First-principles data

Calculations on monoclinic PbThO4 in P21/c with r2SCAN+rVV10 yield an average volume per atom of 14.3 Å³/atom.
With r2SCAN meta-GGA, we obtain for rhombohedral Ti9In4C6 in R-3m an average volume per atom of 13.9 Å³/atom.
Calculations on monoclinic YHf7S12 in C2/m with r2SCAN meta-GGA yield an average volume per atom of 20.6 Å³/atom.
With r2SCAN meta-GGA, we obtain for orthorhombic UHf3C4 in Cmmm an average volume per atom of 13.2 Å³/atom.
Calculations on monoclinic La12OCl34 in Pm with r2SCAN meta-GGA yield an average volume per atom of 27.4 Å³/atom.
Experiment gives CrGeTe3 (R-3) a volume of 27.36 Å³/atom (270 K, diffraction). With r2SCAN+rVV10, we obtain for rhombohedral chromium germanium telluride in R-3 an average volume per atom of 28.3 Å³/atom.
With r2SCAN+D4, we obtain for trigonal ZrPo2 in P-3m1 an average volume per atom of 33.8 Å³/atom.
With r2SCAN+rVV10, we obtain for K4NiPtC4 in P-3m1 an average volume per atom of 22.5 Å³/atom.
With r2SCAN meta-GGA, we obtain for triclinic TiV47Ga15BC16 in P1 an average volume per atom of 11.9 Å³/atom.
Calculations on triclinic NiPtO3 in P-1 with r2SCAN+U yield an average volume per atom of 10.2 Å³/atom.
Calculations on monoclinic Ta2V3S8 in C2/m with r2SCAN meta-GGA yield an average volume per atom of 18.2 Å³/atom.
Calculations on orthorhombic FeVSi2O6 in Pna21 with r2SCAN+U yield an average volume per atom of 11.1 Å³/atom.
With r2SCAN meta-GGA, we obtain for orthorhombic Mn6B5C in Amm2 an average volume per atom of 8.3 Å³/atom.
With HSE06 hybrid DFT, we obtain for tetragonal Ag2CuAsS4 in I-42m an average volume per atom of 21.4 Å³/atom.
Calculations on tetragonal LuThMn18Co20 in I4/m with r2SCAN meta-GGA yield an average volume per atom of 12.2 Å³/atom.
Calculations on orthorhombic CaFeB2 in Pnma with r2SCAN meta-GGA yield an average volume per atom of 12.1 Å³/atom.
Calculations on triclinic Gd16Si7O36(AsO4) in P1 with r2SCAN meta-GGA yield an average volume per atom of 13.1 Å³/atom.
As measured, Mg(OH)2 (P-3m1) has a volume of 8.20 Å³/atom (diffraction). With r2SCAN meta-GGA, we obtain for brucite (magnesium hydroxide) an average volume per atom of 8.0 Å³/atom.
Calculations on K2Ba4Ni5TeO18 in P-3m1 with r2SCAN+U yield an average volume per atom of 13.7 Å³/atom.
Experimentally, CdI2 (P3m1) has a volume of 35.47 Å³/atom (diffraction). Calculations on orthorhombic cadmium iodide in Ibam with HSE06+D3 yield an average volume per atom of 37.8 Å³/atom.
With r2SCAN+rVV10, we obtain for tetragonal CsAg2Cd4 in I4/mcm an average volume per atom of 25.4 Å³/atom.
Calculations on LiVO3 in R-3 with r2SCAN+U yield an average volume per atom of 9.7 Å³/atom.
Calculations on monoclinic Ga6SnO10F2 in C2/m with rev-vdW-DF2 yield an average volume per atom of 11.4 Å³/atom.
Calculations on tetragonal Ru3Ta4O14 in P42/mnm with r2SCAN meta-GGA yield an average volume per atom of 11.3 Å³/atom.